Relaxed structures from a DFT study of K on Mg's site in MgAl2O4 (Fd-3m)

They can include metastable forms and reference structures, such as a clean host or a free molecule. Learned potentials proposed many of the starting structures, and made any amorphous part.

A periodic cell (Al24KMg11O48, charge +1), relaxed in HSE06 with forces of up to 0.28 eV/Å left:
84
Lattice="-8.0847 -4.0424 4.0424 -4.0424 4.0424 8.0847 -4.0424 8.0847 -4.0424" pbc="T T T"
Al -4.063 6.045 -2.043
Al -6.048 8.075 -2.035
O -5.997 6.115 -1.922
O -9.944 3.825 -0.202
O -4.18 6.1 -0.114
O -5.999 7.909 -0.094
Al -2.003 2.022 -0.023
Al -8.11 3.994 -0.021
Al -6.061 6.029 -0.045
O -3.919 1.904 0.107
O -6.209 4.141 0.111
O -8.022 5.952 0.161
Mg -7.054 0.988 0.992
Mg -7.078 9.09 0.963
K -10.763 5.352 1.305
O -3.917 0.104 1.898
O -10.246 1.88 1.868
O -2.105 1.909 1.911
O -8.014 4.207 1.918
O -6.09 5.941 1.904
Al -4.004 2.013 2.004
Al -6.021 4.024 1.987
Al -7.854 6.075 2.029
O -8.215 -0.092 2.073
O -5.948 2.143 2.083
O -4.134 3.913 2.115
O -8.242 7.934 2.087
O -12.313 3.832 2.188
Mg -5.035 -1.016 2.994
Mg -9.11 2.985 2.968
O -10.343 7.026 2.978
Mg -4.992 7.047 3.064
O -8.259 -1.837 3.845
O -10.037 -0.085 3.877
Al -6.078 2.098 3.945
O -4.171 2.125 3.907
O -5.947 3.963 3.877
O -8.243 6.138 3.885
Al -8.142 0.018 3.97
Al -12.183 3.963 4.046
Al -4.012 4.031 4.026
O -9.972 8.026 3.961
Al -8.01 8.075 4.024
O -6.169 0.126 4.086
O -7.956 1.943 4.091
O -10.217 4.078 4.138
O -6.181 8.153 4.107
O -8.003 9.941 4.112
O -12.043 5.85 4.226
Al -10.086 5.842 4.297
Mg -11.113 0.992 5.048
Mg -7.067 5.024 5.043
Mg -11.234 9.139 5.094
O -7.997 0.205 5.862
Al -6.038 0.279 5.855
O -6.157 2.034 5.894
O -3.915 4.142 5.916
O -8.007 8.156 5.898
Al -8.122 2.059 6.011
O -11.993 4.087 5.966
O -10.204 5.891 6.049
Al -6.077 8.064 6.034
Al -10.131 3.959 6.137
Al -12.177 5.997 6.089
O -5.975 6.172 6.122
O -12.211 7.907 6.149
Al -14.146 8.042 6.056
O -10.004 2.109 6.171
O -8.224 3.936 6.151
O -14.049 6.101 6.15
Mg -9.02 -1.025 7.057
Mg -5 3.099 7.102
Mg -9.076 7.083 7.109
O -8.181 2.128 7.926
O -9.976 3.89 7.998
O -12.23 6.118 7.971
Al -10.083 1.98 8.095
Al -8.068 4.042 8.074
Al -14.157 6.049 8.059
O -10.178 0.075 8.181
O -11.976 1.882 8.193
O -6.182 4.152 8.182
O -10.18 1.88 9.988
Al -12.12 2.014 10.102

A periodic cell (Al24KMg11O48, charge -1), relaxed in HSE06:
84
Lattice="-8.0847 -4.0424 4.0424 -4.0424 4.0424 8.0847 -4.0424 8.0847 -4.0424" pbc="T T T"
Al -4.074 6.047 -1.994
Al -6.099 8.051 -1.984
O -6.02 6.124 -1.876
O -9.841 3.79 -0.272
O -6.02 7.938 -0.053
Al -2.047 2.053 -0.032
Al -8.055 4.002 -0.032
Al -6.086 6.046 0.018
O -4.192 6.117 -0.048
O -3.945 1.912 0.108
O -6.172 4.128 0.124
O -7.986 5.927 0.129
Mg -7.038 1.008 0.993
K -11.118 5.034 1.005
Mg -7.087 9.106 1.002
O -3.952 0.104 1.913
O -10.228 1.933 1.894
O -2.143 1.907 1.908
O -7.971 4.138 1.915
O -6.178 5.934 1.935
Al -10.116 0.031 2.007
Al -4.042 2.019 2.023
Al -6.074 4.031 2.029
Al -10.072 8.107 2.049
O -8.214 -0.049 2.073
O -5.948 2.125 2.137
O -4.159 3.922 2.142
Al -8.064 6.082 2.054
O -8.147 8.03 2.159
O -12.394 3.79 2.281
O -9.854 6.314 2.269
Mg -9.107 3.029 3.016
Mg -5.064 7.084 3.029
Mg -5.061 -1.036 3.052
O -8.337 -1.763 3.785
O -10.049 -0.049 3.908
O -4.156 2.132 3.929
O -5.951 3.919 3.936
Al -8.11 0.029 4.012
Al -6.061 2.013 4.043
Al -4.042 4.038 4.043
O -8.141 6.202 3.982
O -9.964 8.029 3.975
Al -8.074 8.112 4.048
Al -12.154 4.002 4.067
O -11.993 5.927 4.136
Al -10.068 6.082 4.059
O -6.169 8.215 4.143
O -6.173 0.115 4.154
O -7.972 1.921 4.15
O -10.208 4.138 4.151
O -7.965 10.021 4.158
Mg -7.073 5.035 5.049
Mg -11.12 9.106 5.035
Mg -11.129 1.008 5.084
O -3.924 4.156 5.939
O -10.188 5.933 5.945
O -7.968 0.115 5.95
O -6.167 1.923 5.956
Al -10.093 4.031 6.048
O -11.998 4.127 5.95
Al -12.104 6.046 6.037
Al -14.107 8.051 6.023
O -7.979 8.215 5.954
Al -8.079 2.014 6.061
O -13.998 6.123 6.102
O -6.004 6.207 6.118
O -12.175 7.938 6.103
O -9.986 2.124 6.175
O -8.186 3.92 6.171
Mg -9.071 -1.036 7.061
Mg -5.038 3.05 7.084
Mg -9.093 7.084 7.058
O -12.17 6.117 7.93
O -8.194 2.133 7.966
O -9.98 3.922 7.963
Al -14.117 6.047 8.048
Al -10.1 2.019 8.081
Al -8.079 4.039 8.08
O -10.208 0.104 8.17
O -12.015 1.911 8.177
O -6.183 4.156 8.198
O -10.214 1.907 9.98
Al -12.153 2.054 10.075

A periodic cell (Al24KMg11O48, net moment 1 μB), relaxed in HSE06:
84
Lattice="-8.0847 -4.0424 4.0424 -4.0424 4.0424 8.0847 -4.0424 8.0847 -4.0424" pbc="T T T"
Al -4.073 6.044 -2.011
Al -6.096 8.054 -2.006
O -6.016 6.117 -1.89
O -9.884 3.8 -0.256
O -4.181 6.12 -0.074
O -6.006 7.933 -0.07
Al -2.042 2.042 -0.027
Al -8.073 3.999 -0.035
Al -6.071 6.039 -0.008
O -3.943 1.907 0.11
O -6.186 4.131 0.124
O -7.995 5.936 0.141
Mg -7.048 1 0.991
Mg -7.09 9.097 0.984
K -11.018 5.125 1.105
O -3.951 0.101 1.912
O -10.235 1.918 1.887
O -2.138 1.902 1.91
O -7.982 4.157 1.92
O -6.137 5.935 1.924
Al -4.036 2.011 2.019
Al -6.058 4.017 2.019
Al -7.955 6.06 2.032
O -8.212 -0.064 2.081
O -5.955 2.12 2.129
O -4.157 3.912 2.135
O -8.179 7.993 2.147
O -12.38 3.799 2.239
O -9.801 6.376 2.322
Mg -5.06 -1.028 3.036
Mg -9.105 3.009 3.017
Mg -5.035 7.087 3.036
O -8.318 -1.803 3.804
O -10.041 -0.063 3.91
O -4.167 2.128 3.925
O -5.958 3.928 3.92
O -8.174 6.19 3.948
O -9.975 7.992 3.944
Al -8.117 0.011 4.005
Al -6.067 2.031 4.024
Al -12.156 3.998 4.049
Al -4.042 4.038 4.037
O -10.202 4.157 4.14
O -11.981 5.936 4.128
Al -8.069 8.109 4.053
O -6.181 8.198 4.133
O -7.98 9.994 4.141
O -6.168 0.112 4.171
O -7.971 1.909 4.152
Al -10.09 6.06 4.167
Mg -7.073 5.028 5.049
Mg -11.137 9.098 5.033
Mg -11.132 1 5.074
O -11.998 4.132 5.936
O -3.929 4.156 5.928
O -7.989 8.198 5.941
O -7.952 0.111 5.953
O -6.169 1.966 5.952
O -10.198 5.935 5.985
Al -14.127 8.054 6.027
Al -6.053 0.14 6.069
Al -8.098 2.03 6.056
Al -10.104 4.017 6.064
Al -12.131 6.039 6.052
O -14.013 6.117 6.105
O -6.003 6.199 6.119
O -12.191 7.933 6.116
Al -6.072 8.1 6.05
O -9.993 2.121 6.166
O -8.203 3.928 6.165
Mg -9.086 -1.028 7.063
Mg -5.027 3.079 7.095
Mg -9.087 7.087 7.087
O -12.196 6.12 7.942
O -8.196 2.128 7.956
O -9.987 3.913 7.965
Al -14.132 6.045 8.049
Al -10.102 2.011 8.085
Al -8.084 4.038 8.081
O -10.211 0.101 8.172
O -12.011 1.907 8.18
O -6.193 4.156 8.193
O -10.213 1.902 9.983
Al -12.15 2.041 10.081

A periodic cell (Al24KMg11O48, charge +3, net moment 4 μB), relaxed in HSE06 with forces of up to 0.11 eV/Å left:
84
Lattice="-8.0847 -4.0424 4.0424 -4.0424 4.0424 8.0847 -4.0424 8.0847 -4.0424" pbc="T T T"
Al -4.044 5.938 -2.017
O -5.957 6.158 -1.906
O -9.845 3.776 -0.266
O -4.144 6.168 -0.112
O -5.956 7.963 -0.105
Al -2.143 2.014 0
Al -7.963 4.038 -0.005
Al -6.046 6.06 -0.003
O -3.967 1.895 0.12
O -6.136 4.16 0.109
O -7.975 5.945 0.115
Mg -7.048 1.007 1.013
K -11.111 5.055 1.011
Mg -7.086 9.107 0.99
O -3.972 0.107 1.911
O -10.226 1.904 1.897
O -2.126 1.889 1.898
O -7.978 4.171 1.892
O -6.133 5.95 1.895
Al -2.145 -0.008 2.022
Al -4.067 2.022 2.027
Al -6.036 4.033 2.025
Al -7.961 6.066 2.022
O -8.2 -0.109 2.12
O -5.964 2.14 2.135
O -4.144 3.916 2.118
O -8.184 7.981 2.136
O -12.388 3.776 2.277
O -9.842 6.332 2.28
Mg -5.07 -1.014 3.032
Mg -9.098 3.044 3.024
Mg -5.038 7.06 3.031
O -8.344 -1.763 3.779
O -10.003 -0.109 3.922
O -4.158 2.133 3.925
O -5.94 3.947 3.918
O -8.189 6.166 3.933
O -9.986 7.981 3.938
Al -8.087 0.127 4.035
Al -6.059 2.054 4.031
Al -4.041 4.031 4.01
Al -8.083 8.063 4.039
O -10.23 4.171 4.144
O -12.007 5.945 4.147
O -6.187 0.112 4.163
O -7.971 1.956 4.151
Al -12.127 4.038 4.159
Al -10.101 6.066 4.161
O -6.176 8.148 4.157
O -7.96 9.988 4.163
Mg -11.132 9.107 5.036
Mg -11.109 1.007 5.074
Mg -7.071 5.021 5.051
O -7.96 0.112 5.936
O -6.176 1.957 5.946
O -7.966 8.148 5.946
O -12.013 4.16 5.986
O -3.912 4.155 5.952
O -10.227 5.95 5.989
Al -6.061 0.131 6.062
Al -8.091 2.053 6.063
Al -10.097 4.034 6.086
Al -12.125 6.06 6.076
Al -6.058 8.06 6.065
O -9.987 2.14 6.158
O -8.204 3.947 6.183
O -14.028 6.158 6.165
O -5.952 6.161 6.171
O -12.228 7.963 6.166
Mg -9.09 -1.014 7.052
Mg -5.046 3.042 7.076
Mg -9.092 7.06 7.084
O -8.198 2.133 7.964
O -10.004 3.916 7.978
O -12.234 6.168 7.978
Al -10.096 2.022 8.055
Al -8.112 4.031 8.081
Al -14.139 5.938 8.078
O -10.211 0.107 8.15
O -12.002 1.895 8.155
O -6.17 4.155 8.21
Al -10.1 -0.008 9.977
O -10.224 1.889 9.997
Al -12.123 2.014 9.98

A periodic cell (Al24KMg11O48, net moment 1 μB), relaxed in HSE06 with forces of up to 0.23 eV/Å left:
84
Lattice="-8.0847 -4.0424 4.0424 -4.0424 4.0424 8.0847 -4.0424 8.0847 -4.0424" pbc="T T T"
Al -2.03 4.053 -2.011
Al -4.073 6.064 -1.989
Al -6.095 8.068 -1.992
O -6.008 6.137 -1.87
O -4.179 6.144 -0.055
O -6.012 7.955 -0.053
Al -2.039 2.041 -0.015
Al -7.955 4.023 -0.01
Al -6.07 6.071 0.022
O -3.941 1.91 0.11
O -6.138 4.138 0.122
O -7.998 5.915 0.121
K -11.005 4.949 0.923
Mg -7.046 1.01 1.011
Mg -7.104 9.106 1.005
O -3.954 0.109 1.914
O -10.216 1.937 1.878
O -2.152 1.907 1.909
O -7.987 4.135 1.892
O -6.19 5.936 1.93
Al -4.045 2.022 2.02
Al -6.065 4.036 2.041
Al -10.089 8.117 2.049
O -8.214 -0.065 2.084
O -5.955 2.136 2.136
O -4.166 3.933 2.14
Al -8.077 6.09 2.059
O -8.157 8.022 2.168
O -12.375 3.832 2.26
O -9.89 6.316 2.269
Mg -5.06 -1.02 3.041
Mg -9.106 3.029 3.036
Mg -5.055 7.058 3.025
O -8.317 -1.787 3.823
O -10.042 -0.058 3.915
O -4.16 2.141 3.93
O -5.959 3.931 3.938
Al -8.106 0.022 4.024
Al -6.067 2.016 4.045
Al -4.058 4.041 4.028
O -8.163 6.197 3.981
O -9.974 8.034 3.987
Al -12.153 4.024 4.063
Al -10.088 6.089 4.065
Al -8.094 8.098 4.06
O -6.172 0.116 4.154
O -7.973 1.923 4.151
O -10.219 4.155 4.154
O -12.015 5.951 4.16
O -6.17 8.173 4.151
O -7.943 10.024 4.154
Mg -11.127 9.125 5.043
Mg -11.127 1.01 5.079
Mg -7.08 5.041 5.057
O -3.905 4.145 5.942
O -7.972 0.129 5.95
O -6.171 1.928 5.957
O -12.013 4.146 5.964
Al -12.105 6.043 6.041
O -10.206 5.954 5.961
O -7.971 8.226 5.957
Al -8.086 2.022 6.061
Al -10.099 4.041 6.053
O -14.012 6.152 6.135
O -5.995 6.193 6.138
O -12.212 7.956 6.144
O -9.997 2.14 6.169
O -8.196 3.929 6.175
Mg -9.062 -1.042 7.028
Mg -5.047 3.043 7.082
Mg -9.066 7.079 7.057
O -13.847 7.781 7.757
O -12.203 6.148 7.948
O -8.208 2.136 7.97
O -9.994 3.933 7.968
O -10.209 0.105 8.133
Al -10.108 2.038 8.063
Al -8.083 4.043 8.083
Al -14.134 5.942 8.07
O -12.015 1.905 8.189
O -6.184 4.149 8.2
Al -10.09 -0.013 9.955
O -10.21 1.886 9.984
Al -12.157 2.052 10.09

A periodic cell (Al24KMg11O48, charge +2, net moment 1 μB), relaxed in HSE06 with forces of up to 0.15 eV/Å left:
84
Lattice="-8.0847 -4.0424 4.0424 -4.0424 4.0424 8.0847 -4.0424 8.0847 -4.0424" pbc="T T T"
Al -4.054 6.046 -2.033
Al -6.04 8.066 -2.028
O -5.987 6.114 -1.926
O -9.956 3.833 -0.189
O -4.167 6.098 -0.116
O -5.992 7.914 -0.102
Al -2.112 2.003 -0.001
Al -8.114 4.001 -0.012
Al -6.057 6.033 -0.045
O -3.954 1.905 0.109
O -6.215 4.147 0.114
O -8.028 5.96 0.163
Mg -7.047 0.987 0.997
Mg -7.065 9.087 0.967
K -10.794 5.391 1.273
O -3.912 0.106 1.898
O -10.227 1.862 1.889
O -2.099 1.913 1.896
O -8.018 4.22 1.921
O -6.083 5.941 1.896
Al -4.019 2.008 2.016
Al -6.022 4.032 1.985
Al -7.846 6.081 2.033
O -8.191 -0.135 2.122
O -5.955 2.144 2.097
O -4.128 3.903 2.109
O -8.229 7.939 2.095
O -12.297 3.841 2.175
Mg -5.03 -1.011 2.99
Mg -9.118 3.016 2.963
O -10.331 7.022 2.971
Mg -4.999 7.055 3.037
O -8.297 -1.805 3.798
O -9.994 -0.12 3.898
O -4.165 2.121 3.912
O -5.933 3.975 3.88
O -8.233 6.142 3.896
Al -8.115 0.143 3.998
Al -6.064 2.12 3.957
Al -12.175 3.969 4.042
Al -4.003 4.021 4.01
O -9.963 8.029 3.959
Al -7.999 8.066 4.035
O -6.178 0.124 4.096
O -7.953 1.984 4.094
O -10.216 4.089 4.14
O -6.161 8.138 4.132
O -7.99 9.931 4.128
O -12.04 5.859 4.224
Al -10.083 5.851 4.3
Mg -7.062 5.023 5.049
Mg -11.107 0.993 5.054
Mg -11.222 9.126 5.1
O -7.99 0.208 5.859
Al -6.011 0.286 5.869
O -6.153 2.042 5.896
O -3.92 4.148 5.918
O -7.987 8.141 5.919
Al -8.109 2.075 6.03
O -11.99 4.091 5.961
Al -6.076 8.063 6.039
Al -10.133 3.964 6.136
O -10.208 5.893 6.053
Al -12.174 5.998 6.093
Al -14.14 8.031 6.06
O -9.99 2.109 6.168
O -8.219 3.944 6.166
O -14.049 6.101 6.163
O -5.936 6.158 6.16
O -12.219 7.91 6.159
Mg -9.019 -1.022 7.065
Mg -4.993 3.087 7.109
Mg -9.104 7.092 7.107
O -8.173 2.123 7.937
O -9.981 3.879 8.003
O -12.232 6.117 7.984
Al -10.069 1.973 8.082
Al -8.081 4.031 8.083
Al -14.148 6.049 8.07
O -10.177 0.074 8.182
O -11.975 1.883 8.153
O -6.177 4.162 8.179
O -10.194 1.883 9.991
Al -12.095 1.984 9.988

A periodic cell (Al24KMg11O48, charge +1), relaxed in DD-RSH-CAM with forces of up to 0.31 eV/Å left:
84
Lattice="-8.0847 -4.0424 4.0424 -4.0424 4.0424 8.0847 -4.0424 8.0847 -4.0424" pbc="T T T"
Al -4.063 6.048 -2.039
Al -6.048 8.073 -2.032
O -5.997 6.118 -1.915
O -9.928 3.824 -0.207
O -4.182 6.101 -0.111
O -6 7.905 -0.091
Al -2.006 2.024 -0.028
Al -8.102 3.99 -0.025
Al -6.055 6.028 -0.045
O -3.915 1.9 0.109
O -6.205 4.142 0.114
O -8.008 5.945 0.163
Mg -7.051 0.991 0.991
Mg -7.081 9.087 0.969
K -10.777 5.358 1.31
O -3.911 0.105 1.895
O -10.249 1.878 1.862
O -2.11 1.905 1.906
O -8.004 4.205 1.911
O -6.087 5.933 1.903
Al -4.003 2.012 2.004
Al -6.015 4.022 1.987
Al -7.84 6.068 2.026
O -8.219 -0.09 2.07
O -5.943 2.146 2.093
O -4.135 3.908 2.122
O -8.251 7.922 2.089
O -12.323 3.824 2.2
Mg -5.032 -1.018 2.997
Mg -9.109 2.987 2.967
O -10.342 7.058 3.01
Mg -4.994 7.05 3.064
O -8.272 -1.823 3.832
O -10.039 -0.083 3.872
Al -6.078 2.093 3.949
O -4.172 2.128 3.904
O -5.942 3.951 3.875
O -8.25 6.138 3.874
Al -8.148 0.021 3.964
Al -12.188 3.959 4.049
Al -4.011 4.031 4.031
O -9.959 8.041 3.97
Al -8.012 8.079 4.025
O -6.171 0.123 4.093
O -7.956 1.939 4.09
O -10.221 4.086 4.136
O -6.187 8.161 4.11
O -7.994 9.943 4.115
O -12.041 5.841 4.226
Al -10.093 5.842 4.288
Mg -7.07 5.021 5.038
Mg -11.114 0.992 5.051
Mg -11.229 9.144 5.098
O -7.999 0.204 5.854
Al -6.048 0.27 5.855
O -6.162 2.018 5.892
O -3.914 4.146 5.918
O -7.998 8.166 5.896
Al -8.124 2.054 6.011
O -11.989 4.088 5.964
O -10.202 5.886 6.033
Al -6.075 8.065 6.033
Al -10.13 3.961 6.136
Al -12.176 5.997 6.084
O -5.98 6.175 6.118
O -12.212 7.906 6.146
Al -14.145 8.045 6.059
O -10 2.115 6.175
O -8.226 3.926 6.155
O -14.043 6.105 6.151
Mg -9.029 -1.025 7.061
Mg -5.005 3.093 7.097
Mg -9.075 7.08 7.102
O -8.189 2.129 7.928
O -9.974 3.888 7.991
O -12.225 6.118 7.96
Al -10.086 1.982 8.098
Al -8.068 4.04 8.075
Al -14.151 6.054 8.056
O -10.183 0.081 8.188
O -11.976 1.881 8.197
O -6.185 4.154 8.184
O -10.185 1.882 9.985
Al -12.127 2.017 10.1

A periodic cell (Al24KMg11O48, net moment 1 μB), relaxed in DD-RSH-CAM with forces of up to 0.13 eV/Å left:
84
Lattice="-8.0847 -4.0424 4.0424 -4.0424 4.0424 8.0847 -4.0424 8.0847 -4.0424" pbc="T T T"
Al -2.034 4.054 -2.014
Al -4.079 6.057 -1.984
Al -6.095 8.062 -1.989
O -6.009 6.134 -1.865
O -4.186 6.141 -0.052
O -6.014 7.948 -0.051
Al -2.04 2.043 -0.021
Al -7.941 4.028 -0.004
Al -6.069 6.071 0.024
O -3.934 1.906 0.113
O -6.137 4.139 0.129
O -7.989 5.913 0.129
K -11.04 4.967 0.942
Mg -7.051 1.018 1.002
Mg -7.093 9.113 1.012
O -3.944 0.109 1.909
O -10.223 1.934 1.879
O -2.15 1.903 1.903
O -7.975 4.14 1.895
O -6.192 5.93 1.928
Al -4.041 2.018 2.021
Al -6.06 4.035 2.043
Al -10.086 8.111 2.047
O -8.221 -0.061 2.081
O -5.947 2.137 2.138
O -4.164 3.926 2.143
Al -8.074 6.094 2.064
O -8.157 8.023 2.17
O -12.385 3.815 2.274
O -9.878 6.313 2.267
Mg -5.054 -1.022 3.04
Mg -9.105 3.031 3.034
Mg -5.054 7.059 3.023
O -8.324 -1.774 3.805
O -10.04 -0.057 3.906
O -4.161 2.142 3.927
O -5.954 3.922 3.935
Al -8.105 0.025 4.02
Al -6.065 2.011 4.044
Al -4.058 4.041 4.026
O -8.163 6.2 3.981
O -9.972 8.031 3.981
Al -12.155 4.019 4.066
Al -10.084 6.089 4.061
Al -8.096 8.096 4.058
O -6.173 0.117 4.155
O -7.969 1.917 4.152
O -10.223 4.159 4.159
O -12.009 5.946 4.16
O -6.175 8.173 4.152
O -7.945 10.021 4.159
Mg -11.13 9.116 5.048
Mg -11.126 1.01 5.078
Mg -7.078 5.039 5.056
O -7.967 0.127 5.945
O -3.904 4.153 5.937
O -6.172 1.919 5.951
O -12.011 4.153 5.958
O -10.211 5.95 5.953
Al -12.108 6.048 6.042
O -7.971 8.226 5.952
Al -8.083 2.019 6.059
Al -10.099 4.041 6.052
O -5.994 6.2 6.135
O -9.991 2.143 6.173
O -8.199 3.923 6.177
O -14.012 6.169 6.152
O -12.224 7.955 6.155
Mg -9.065 -1.041 7.031
Mg -5.048 3.041 7.077
Mg -9.067 7.075 7.057
O -13.846 7.789 7.768
O -12.217 6.163 7.946
O -8.207 2.139 7.964
O -9.988 3.931 7.965
O -10.214 0.111 8.135
Al -10.105 2.041 8.061
Al -8.079 4.042 8.082
Al -14.141 5.932 8.076
O -12.009 1.903 8.189
O -6.183 4.153 8.201
Al -10.093 -0.007 9.945
O -10.214 1.887 9.978
Al -12.16 2.059 10.082

A periodic cell (Al24KMg11O48, charge -1), relaxed in DD-RSH-CAM:
84
Lattice="-8.0847 -4.0424 4.0424 -4.0424 4.0424 8.0847 -4.0424 8.0847 -4.0424" pbc="T T T"
Al -4.075 6.047 -1.993
Al -6.098 8.05 -1.983
O -6.019 6.126 -1.871
O -9.835 3.783 -0.278
O -6.019 7.934 -0.055
Al -2.047 2.054 -0.033
Al -8.056 4.001 -0.033
Al -6.087 6.046 0.018
O -4.197 6.119 -0.049
O -3.941 1.909 0.111
O -6.178 4.13 0.128
O -7.983 5.923 0.133
Mg -7.04 1.008 0.992
K -11.117 5.035 1.005
Mg -7.085 9.104 1.004
O -3.946 0.108 1.909
O -10.231 1.93 1.892
O -2.146 1.904 1.906
O -7.968 4.14 1.913
O -6.183 5.93 1.932
Al -10.117 0.033 2.006
Al -4.041 2.019 2.023
Al -6.075 4.031 2.029
O -8.219 -0.051 2.074
O -5.944 2.128 2.139
O -4.163 3.919 2.147
Al -8.064 6.082 2.056
Al -10.071 8.107 2.051
O -8.149 8.029 2.163
O -12.4 3.783 2.288
O -9.846 6.32 2.276
Mg -9.106 3.028 3.016
Mg -5.064 7.084 3.029
Mg -5.06 -1.035 3.051
O -8.344 -1.756 3.778
O -10.048 -0.051 3.903
O -4.159 2.135 3.926
O -5.948 3.915 3.933
Al -8.111 0.028 4.011
Al -6.06 2.012 4.043
Al -4.042 4.038 4.044
O -8.143 6.207 3.98
O -9.959 8.028 3.974
Al -8.074 8.113 4.048
Al -12.155 4.001 4.067
O -11.989 5.923 4.139
Al -10.067 6.083 4.059
O -6.172 8.221 4.146
O -6.175 0.118 4.157
O -7.968 1.915 4.154
O -10.21 4.14 4.155
O -7.962 10.018 4.161
Mg -7.073 5.038 5.049
Mg -11.119 9.104 5.037
Mg -11.13 1.008 5.082
O -7.965 0.119 5.947
O -11.995 4.13 5.945
O -3.922 4.159 5.936
O -10.19 5.93 5.94
O -6.171 1.918 5.952
Al -10.093 4.031 6.047
Al -12.104 6.045 6.035
Al -14.106 8.05 6.024
O -7.976 8.221 5.95
Al -8.079 2.013 6.061
O -13.993 6.125 6.104
O -6.003 6.212 6.12
O -12.177 7.934 6.104
O -9.983 2.127 6.179
O -8.189 3.916 6.174
Mg -9.072 -1.035 7.062
Mg -5.038 3.048 7.084
Mg -9.093 7.084 7.058
O -12.172 6.119 7.925
O -8.196 2.135 7.963
O -9.976 3.919 7.96
Al -14.115 6.047 8.047
Al -10.099 2.019 8.081
Al -8.078 4.038 8.079
O -10.212 0.108 8.176
O -12.012 1.908 8.182
O -6.187 4.159 8.2
O -10.216 1.904 9.976
Al -12.155 2.055 10.075

A periodic cell (Al24KMg11O48, net moment 1 μB), relaxed in DD-RSH-CAM with forces of up to 0.16 eV/Å left:
84
Lattice="-8.0847 -4.0424 4.0424 -4.0424 4.0424 8.0847 -4.0424 8.0847 -4.0424" pbc="T T T"
Al -4.073 6.044 -2.009
Al -6.093 8.053 -1.999
O -6.014 6.118 -1.887
O -9.869 3.79 -0.264
O -4.185 6.119 -0.073
O -6.006 7.927 -0.065
Al -2.043 2.045 -0.029
Al -8.069 3.993 -0.038
Al -6.067 6.038 -0.011
O -3.938 1.906 0.117
O -6.187 4.134 0.127
O -7.986 5.929 0.147
Mg -7.048 1.001 0.992
Mg -7.09 9.094 0.992
K -11.04 5.111 1.082
O -3.942 0.106 1.91
O -10.237 1.917 1.885
O -2.139 1.902 1.909
O -7.973 4.162 1.917
O -6.141 5.93 1.921
Al -4.032 2.012 2.023
Al -6.052 4.016 2.018
Al -7.945 6.058 2.03
O -8.22 -0.062 2.082
O -5.949 2.125 2.133
O -4.157 3.91 2.141
O -8.191 7.983 2.143
O -12.385 3.79 2.253
O -9.817 6.357 2.306
Mg -5.054 -1.026 3.039
Mg -9.106 3.015 3.016
Mg -5.036 7.086 3.038
O -8.33 -1.783 3.792
O -10.041 -0.062 3.902
O -4.169 2.133 3.926
O -5.952 3.926 3.916
O -8.185 6.188 3.937
O -9.979 7.983 3.931
Al -8.12 0.021 4.002
Al -6.067 2.034 4.022
Al -4.039 4.04 4.042
Al -8.076 8.107 4.046
Al -12.16 3.993 4.053
O -10.206 4.162 4.149
O -11.975 5.929 4.136
O -6.189 8.202 4.132
O -7.979 9.992 4.143
O -6.171 0.118 4.174
O -7.969 1.912 4.153
Al -10.092 6.058 4.177
Mg -7.075 5.035 5.047
Mg -11.131 9.093 5.032
Mg -11.13 1.001 5.074
O -6.174 1.961 5.948
O -11.995 4.133 5.935
O -3.924 4.16 5.929
O -7.99 8.202 5.934
O -7.948 0.118 5.951
O -10.201 5.93 5.981
Al -14.122 8.054 6.029
Al -6.077 8.104 6.045
Al -6.056 0.149 6.066
Al -8.1 2.034 6.055
Al -10.104 4.016 6.07
Al -12.132 6.037 6.055
O -14.008 6.119 6.108
O -6.002 6.206 6.12
O -12.188 7.927 6.117
O -9.989 2.125 6.174
O -8.206 3.926 6.17
Mg -9.084 -1.027 7.068
Mg -5.029 3.079 7.094
Mg -9.084 7.086 7.086
O -12.195 6.119 7.937
O -8.196 2.133 7.953
O -9.981 3.91 7.965
Al -14.131 6.043 8.049
Al -10.1 2.012 8.09
Al -8.081 4.04 8.083
O -10.212 0.106 8.179
O -12.006 1.906 8.184
O -6.194 4.16 8.199
O -10.213 1.902 9.984
Al -12.15 2.045 10.079
